Computed values

We ran PET-MAD-S 1.6 (machine-learned potential) on NbTi3Si2Ge2 in Pm and found that its lowest Γ-point phonon frequency excluding acoustic modes (imaginary reported as negative) is 103.8 1/cm.
When orthorhombic ordered Ge0.5Si0.5O2 in Cmmm is calculated with mBJ, the computed VBM–CBM gap is 4.82 eV.
We ran LDA (VWN) on hexagonal B1 Ni4 Y1 in P6/mmm (+3.6% biaxial strain in the (10-10) plane) and found that its density of states N(E) averaged over approximately E_F ± 0.4 eV is 0.621 states/eV per atom.
We ran DFT-PBEsol on a sheet of HfVS4 (-0.8% uniaxial strain in its plane, at right angles to a shortest lattice vector) and found that its unit-cell edge length a is 3.395 Å, its cell parameter along the b axis is 5.843 Å, its mean NN distance is 2.399 Å, its thickness between the outermost atoms is 2.972 Å, its shortest S–neighbor distance in the first coordination shell is 2.379 Å and its longest center-to-vertex distance in the S coordination polyhedron is 2.494 Å.
When In2GaP3 in Imm2 is calculated with MACE-MPA-0 (machine-learned potential), the E_f is -0.28 eV per atom.
When monoclinic ordered InAs0.625Sb0.375 in Pm (+3% biaxial strain in the (100) plane) is calculated with DFT-PBE, the unit-cell edge length a is 8.849 Å, the cell parameter along the b axis is 4.633 Å, the lattice constant c is 13.07 Å, the theoretical density is 5.138 g/cc, the mean NN distance is 2.737 Å and the shortest In–neighbor distance in the first coordination shell is 2.683 Å.
When tetragonal Al2 Ga1 Ge1 Mn2 in P4mm is calculated with r2SCAN+rVV10, the net spin moment is 0.71 μ_B/atom.
We ran PET-MAD-S 1.6+D3(BJ) (machine-learned potential) on wurtzite mercury telluride (on the lattice of CdTe) and found that its c44 is 10.17 GPa, its ν_H is 0.367, its isotropic aggregate V_P is 2.800 km s⁻¹, its transverse acoustic velocity v_T in polycrystalline form is 1.282 km s⁻¹ and its Θ_D (elastic) is 132.1 K. In the lab, unstrained HgTe (F-43m) shows a Poisson's ratio of 0.35 (290 K, Hill average from single-crystal stiffnesses), a longitudinal speed of sound of 2.76 km/s (298 K) and a Debye temperature of 147 K.
We ran DFT-PBEsol on Sc5InN6 in P4/mmm (remark: without LO-TO splitting) and found that its highest-frequency Γ mode without LO–TO splitting is 621 1/cm.
When trigonal C1 Nb1 Ta1 in P3m1 is calculated with PET-OMat-S (machine-learned potential), the VRH shear modulus G is 101.5 GPa, the VRH Young's modulus is 263.9 GPa, the c11 is 401.5 GPa, the c12 is 113.7 GPa, the c13 is 132.7 GPa and the c33 is 419.1 GPa.
When rhombohedral ordered AlAs0.75Sb0.25 in R3m (+2% biaxial strain in the (0001) plane) is calculated with PET-OMAD-S (machine-learned potential), the cell volume per atom is 25.1 Å³ per atom.
When RuO2 in P42/mnm (+0.5% uniaxial strain along [001]) is calculated with GFN1-xTB (tight binding) (remark: without LO-TO splitting), the highest-frequency Γ mode without LO–TO splitting is 535 1/cm. In the lab, unstrained RuO2 (rutile, P42/mnm) shows a highest zone-centre phonon of 716 cm⁻¹ (single crystal, B2g, highest of Raman-active modes only, Raman scattering).
When Ni in Fm-3m (spins ferromagnetic) is calculated with DFT (LDA), the cell volume per atom is 10.0 Å³ per atom. Experiment gives Ni (Fm-3m) a volume of 10.94 Å³/atom (293 K, diffraction).
When trigonal I1 Mg2 P1 in P3m1 is calculated with DFT-PBE, the ε(0) is 13.6.
When tetragonal FeGa3 (iron trigallide) in P42/mnm (+2.4% biaxial strain in the (001) plane, other dimensions held) is calculated with DFT-PBEsol, the conduction-band effective mass is 1.05 m₀.
When monoclinic Al2 Cu3 O6 Sc1 in C2/m is calculated with SevenNet-0+D3(BJ) (machine-learned potential), the compression modulus is 149 GPa.
When alabandite (manganese sulfide) is calculated with DFT-PBEsol (remark: not the ground state), the net spin moment is 2.09 μ_B/atom.
When orthorhombic ordered CuIn0.5Al0.5O2 in Imm2 is calculated with DFT-PBEsol, the longest center-to-vertex distance in the In coordination polyhedron is 2.193 Å.
We ran r2SCAN+rVV10 on Ga2NCl in P-6m2 and found that its direction-averaged hole mass m_h (harmonic mean) is 1.412 m₀.
We ran DFT (r2SCAN) on KYPt2Sb2 in Pmm2 and found that its density of states N(E) averaged over approximately E_F ± 0.2 eV is 0.320 states/eV per atom.
When orthorhombic ordered W0.75Mo0.25S2 in Pmm2 (+0.8% biaxial strain in the (010) plane) is calculated with GFN1-xTB (tight binding), the cell volume per atom is 17.4 Å³ per atom.
We ran DFT-PBE on PtNi4Zn5 in C2/m (-1.5% uniaxial strain along [100]) (remark: doubtful) and found that its density of states at the Fermi energy is 0.253 states/eV per atom.
When trigonal ordered WS0.5Se1.5 in P3m1 is calculated with PBE+D3(BJ), the unit-cell edge length a is 3.247 Å, the lattice constant c is 12.62 Å, the theoretical density is 9.170 g/cc and the mean NN distance is 2.494 Å.
We ran DFT-PBEsol on orthorhombic V2S5 (vanadium pentasulfide) in Pbam (at 10 GPa) and found that its unit-cell edge length a is 7.116 Å, its cell parameter along the b axis is 8.408 Å, its lattice constant c is 3.793 Å, its theoretical density is 3.837 g/cc, its mean NN distance is 2.187 Å and its S-site bond distance averaged over the first neighbor shell is 2.197 Å. Measurements on V2S5 (phase not stated) at ambient pressure find a density of 3 g/cm³ (specific gravity).